Computed values

With DFT (PBEsol), we obtain for Cd substituting for In in InGaAl2Sb4 [P222] (16.7% Cd) a lattice constant a of 3.092 Å, a lattice constant b of 7.813 Å, a lattice constant c of 7.889 Å, a mean distance from the doped site to its 6 nearest neighbours of 2.990 Å and a change in volume per atom of -0.306 %.
With DFT (PBEsol), we obtain for As substituting for Si (6-fold site) in IrNi3Ge2Si2 [Pm] (12.5% As) a lattice constant a of 5.304 Å, a lattice constant b of 3.405 Å, a lattice constant c of 5.843 Å, a mean distance from the doped site to its 6 nearest neighbours of 2.458 Å and a change in volume per atom of 0.717 %.
Calculations on trigonal magnesium zinc selenide MgZn2Se3 [#156] with DFT (r2SCAN) yield a lattice constant a of 4.066 Å, a lattice constant c of 9.989 Å, a density of 4.550 g/cm³, a mean distance to the nearest neighbour of 2.469 Å and a shortest distance between two atoms of 2.452 Å.
Calculations on Si-site Zn (next to 2 Ge and 6 Ni) in monoclinic Ni4Si3Ge [#6] (doped with 16.7% zinc) with DFT (PBEsol) yield a lattice constant a of 5.317 Å, a lattice constant b of 3.180 Å, a lattice constant c of 5.787 Å, a mean distance from the doped site to its 8 nearest neighbours of 2.521 Å and a change in volume per atom of 0.695 %.
With PBE+D3(BJ), we obtain for Ga-site Pb in hexagonal indium gallium selenide InGaSe2 [#187] (substituted fraction x = 1/8) a lattice constant a of 3.942 Å, a lattice constant c of 16.37 Å, a mean distance from the doped site to its 4 nearest neighbours of 2.787 Å and a change in volume per atom of 2.435 %.
With DFT (PBEsol), we obtain for WMoN2 [P3m1] a lattice constant a of 2.835 Å and a lattice constant c of 11.41 Å.
Calculations on tetragonal cesium gold zirconium nitride CsAuZrN2 [#115] with DFT (PBEsol) yield a lattice constant a of 3.937 Å, a lattice constant c of 6.857 Å, a density of 7.018 g/cm³, a mean distance to the nearest neighbour of 2.403 Å and a mean distance from Au to its 4 nearest neighbours of 2.232 Å.
Calculations on ScAlN2 [P-4m2] with DFT (PBE) yield a lattice constant a of 3.280 Å and a lattice constant c of 4.679 Å.
With DFT (PBE), we obtain for α-Fe a lattice constant a of 2.831 Å. Experiment gives it a = 2.866 Å (bcc, ferrite phase in carbon steel).
Calculations on rhombohedral Al2PAs [#160] (biaxial ε∥ = +1.2% in (0001) ∥ {111}_cubic) with DFT (PBEsol) yield a lattice constant a of 3.989 Å and a lattice constant c of 19.19 Å.
Calculations on cubic potassium lithium titanium oxide KLiTi4O8 [#216] with DFT (PBE) yield a lattice constant a of 8.780 Å.
Calculations on trigonal hafnium tungsten aluminum carbide HfW3Al2C2 [#156] with DFT (LDA) yield a lattice constant a of 3.040 Å and a lattice constant c of 13.52 Å.
With DFT (PBEsol), we obtain for monoclinic gallium aluminum oxide GaAlO3 [#8] a lattice constant a of 12.07 Å, a lattice constant b of 2.983 Å, a lattice constant c of 5.723 Å, a density of 4.806 g/cm³, a mean distance to the nearest neighbour of 1.827 Å and a β of the conventional cell of 103.8 °.
With DFT (PBEsol), we obtain for trigonal silver gallium oxide AgGaO2 [#156] a lattice constant a of 3.135 Å, a lattice constant c of 6.190 Å, a density of 6.604 g/cm³, a mean distance to the nearest neighbour of 1.934 Å and a shortest distance between two atoms of 1.755 Å.
Calculations on O-site N (site 4 of 6) in monoclinic indium aluminum oxide InAl3O6 [#8] (doped with 5.56% nitrogen) with DFT (PBEsol) yield a lattice constant a of 12.30 Å, a lattice constant b of 3.044 Å, a lattice constant c of 5.854 Å, a mean distance from the doped site to its 4 nearest neighbours of 2.054 Å and a change in volume per atom of 0.790 %.
Calculations on tetragonal lanthanum osmium silicide LaOs2Si2 [#139] with DFT (r2SCAN) yield a lattice constant a of 4.239 Å, a lattice constant c of 9.997 Å, a density of 10.64 g/cm³, a mean distance to the nearest neighbour of 2.572 Å and a shortest distance between two atoms of 2.396 Å. Experiment gives it a = 4.199 Å.
With DFT (PBEsol), we obtain for trigonal SnGe9Si2 [#156] a lattice constant a of 4.023 Å and a lattice constant c of 19.92 Å.
With DFT (r2SCAN), we obtain for Cs substituting for Ba in BaTe2 [I4/mcm] (25% Cs) a lattice constant a of 7.149 Å, a lattice constant c of 9.666 Å, a mean distance from the doped site to its 8 nearest neighbours of 3.822 Å and a change in volume per atom of 4.182 %.
With DFT (PBE), we obtain for Ru-site Fe in trigonal RuCu2Al6 intermetallic [#164] (substituted fraction x = 1/4) a lattice constant a of 4.068 Å, a lattice constant c of 10.29 Å, a mean distance from the doped site to its 8 nearest neighbours of 2.476 Å and a change in volume per atom of -0.699 %.
Calculations on monoclinic magnesium cadmium zinc oxide MgCdZn2O4 [#6] with DFT (PBEsol) yield a lattice constant a of 5.321 Å, a lattice constant b of 3.308 Å and a lattice constant c of 5.808 Å.
With DFT (PBEsol), we obtain for Ta2O5 [Pmmn] a lattice constant a of 3.845 Å, a lattice constant b of 13.02 Å and a lattice constant c of 3.867 Å.
With PBE+D3(BJ), we obtain for ZnSe [P4/nmm] a lattice constant a of 4.068 Å, a lattice constant c of 5.210 Å, a density of 5.559 g/cm³, a mean distance to the nearest neighbour of 2.516 Å and a mean distance from Zn to its 4 nearest neighbours of 2.516 Å. Experiment gives ZnSe (phase not stated) a density of 5.28 g/cm³ (4 K).
Calculations on P-site C in tetragonal B2PN [#115] (substituted fraction x = 1/8) with DFT (r2SCAN) yield a lattice constant a of 2.848 Å, a lattice constant c of 4.124 Å, a mean distance from the doped site to its 4 nearest neighbours of 1.634 Å and a change in volume per atom of -3.987 %.
Calculations on Heusler LuCu2In with DFT (PBEsol) yield a lattice constant a of 6.451 Å, a density of 10.31 g/cm³, a mean distance to the nearest neighbour of 2.793 Å and a shortest distance between two atoms of 2.793 Å. Experimentally, it has a = 6.509 Å (diffraction).
With PBE+D3(BJ), we obtain for TiBr3 [R-3] a lattice constant a of 6.297 Å, a lattice constant c of 18.58 Å, a density of 4.490 g/cm³, a mean distance to the nearest neighbour of 2.568 Å and a mean spacing of the layers of 6.194 Å. Experimentally, it has a = 6.478, c = 18.632 Å (diffraction) and a density of 4.24 g/cm³ (rhombohedral, X-ray diffraction).
With DFT (r2SCAN), we obtain for orthorhombic In5P2Sb3 [#44] a lattice constant a of 4.455 Å, a lattice constant b of 22.23 Å, a lattice constant c of 6.280 Å, a density of 5.348 g/cm³, a mean distance to the nearest neighbour of 2.649 Å and a shortest distance between two atoms of 2.560 Å.
Calculations on trigonal TaNbMo2Co8 intermetallic [#156] with DFT (PBEsol) yield a lattice constant a of 4.654 Å and a lattice constant c of 7.613 Å.
Calculations on monoclinic gold silver telluride AuAgTe4 [#13] with DFT (PBEsol) yield a lattice constant a of 8.849 Å, a lattice constant b of 4.366 Å and a lattice constant c of 10.11 Å. In the lab, AuAgTe4 (P2/c) shows b = 4.478 Å (X-ray structure refinement, on the paper's own axes).
Calculations on Si-site P (next to 2 Ge and 2 Si) in orthorhombic GeSi3 [#63] (doped with 16.7% phosphorus) with DFT (PBEsol) yield a lattice constant a of 7.716 Å, a lattice constant b of 10.95 Å, a lattice constant c of 3.866 Å, a mean distance from the doped site to its 4 nearest neighbours of 2.372 Å and a change in volume per atom of -1.672 %.
Calculations on a two-dimensional (2D) nanosheet of hafnium oxide HfO2 with DFT (PBE) yield a lattice constant a of 3.254 Å and a height between the outermost atoms of 1.944 Å.
Calculations on Pt3TeSe5 [P3m1] with PBE+D3(BJ) yield a lattice constant a of 3.824 Å and a lattice constant c of 14.52 Å.
With DFT (PBE), we obtain for trigonal hafnium molybdenum carbide HfMoC [#156] a lattice constant a of 3.134 Å, a lattice constant c of 5.005 Å, a density of 11.17 g/cm³, a mean distance to the nearest neighbour of 2.187 Å and a shortest distance between two atoms of 2.152 Å.